Calculated properties

Ni4AgCuSn2 (No. 123), +0.5% [100] uniaxial strain / PBE / mean atomic volume: 14.5 Å³/atom
Hf4Nb2CN5 (No. 164) / r²SCAN / mean atomic volume: 11.4 Å³/atom
Sr2LaNbO6 (No. 87) / PBEsol / mean atomic volume: 14.9 Å³/atom
Ru3Sb (Pm-3m) / SevenNet-l3i5 (machine-learned potential) / mean atomic volume: 15.2 Å³/atom
AlB3N4 (No. 187), P = 1.5 GPa / optB86b-vdW / mean atomic volume: 10.2 Å³/atom
WN (P63mc) / LDA / mean atomic volume: 11.4 Å³/atom; vs measured: WN (P-6m2): volume 10.23 Å³/atom (diffraction)
WTi2SnS8 (No. 12), -1% [001] uniaxial strain / PET-MAD-S 1.6 (machine-learned potential) / mean atomic volume: 20.4 Å³/atom
Cd4HgSe2Te3 (No. 44) / PET-OMat-S+D3(BJ) (machine-learned potential) / mean atomic volume: 32.3 Å³/atom
Ge2Bi2Te5 (No. 8), under biaxial strain of +2% in the (010) plane / PET-OMAD-S (machine-learned potential) / mean atomic volume: 32.5 Å³/atom
TiNiGe2Si2 (C2), at 20 GPa / r²SCAN / mean atomic volume: 12.6 Å³/atom
SnGe3Te4 (R3m) / PET-OMat-S (machine-learned potential) / mean atomic volume: 29.9 Å³/atom
Mg2CuO3 (No. 71) / MACE-MPA-0 (machine-learned potential) / mean atomic volume: 9.6 Å³/atom
Pt3TeSe5 (No. 156) / PBE+D3(BJ) / mean atomic volume: 20.4 Å³/atom
NbPtNi (No. 44) / MACE-MPA-0 (machine-learned potential) / mean atomic volume: 14.8 Å³/atom
Ta2Nb3N5 (R-3m), at 10 GPa / PET-MAD-S 1.6 (machine-learned potential) / mean atomic volume: 10.4 Å³/atom
Ge7Si9 (Pm), +2.4% biaxial strain in the (010) plane / PET-OMat-S (machine-learned potential) / mean atomic volume: 22.6 Å³/atom